Calculated properties

Crystal; Symmetry; Case; lab value; Functional; Remark; Result
GaAs; -; -; volume 22.59 Å³/atom (diffraction); DFT-LDA; -; volume 22.5 Å³/atom
CuIn; Pm-3m; -; -; optB88-vdW; doubtful: it includes the strain energy of another functional's geometry; formation energy 0.18 eV/atom
ZnCa3O4; R-3m, No. 166; -; -; LDA (VWN); doubtful: it includes the strain energy of another functional's geometry; energy relative to the Imm2 structure -103.2 meV/atom
Sn3TeSe3S2; R3, No. 146; -; -; DFT (PBEsol); -; electron effective mass 0.28 m_e
Mg2Pb; Fm-3m; +2% uniaxial strain along [110]; -; DFT (PBE); without LO-TO splitting; highest zone-center phonon 197 cm-1
Mo2WTaN4; P3m1, No. 156; uniaxial strain ε = +1% along [0001]; -; DFT (PBE); -; computed band gap 0.00 eV
Zr2ScC3; I4/mmm, No. 139; biaxially strained by +4.5% in the (110) plane; -; CHGNet 0.3.0 (machine-learned potential); -; "energy relative to the unstrained cell 45.67 meV/atom; mean in-plane stress, positive in tension 12.48 GPa"
Ni2Fe; Cmcm, No. 63; -; -; MACE-MPA-0 (machine-learned potential); -; formation energy -0.06 eV/atom
LuGaO3; P3m1; -2.4% biaxial strain in the (0001) plane; -; DFT (PBEsol); doubtful; volume 11.9 Å³/atom
Cr3Na3GeO8; P2/m, No. 10; uniaxial strain ε = -2% along [010]; -; DFT (PBEsol); -; volume 10.6 Å³/atom
Ge3SiO8; P2, No. 3; uniaxial strain ε = +1.5% along [100]; -; CHGNet 0.3.0 (machine-learned potential); -; "energy relative to the unstrained cell 1.506 meV/atom; uniaxial stress, positive in tension 3.571 GPa"
SnHfO4; P21/c, No. 14; -; -; SevenNet-0 (machine-learned potential); -; volume 12.7 Å³/atom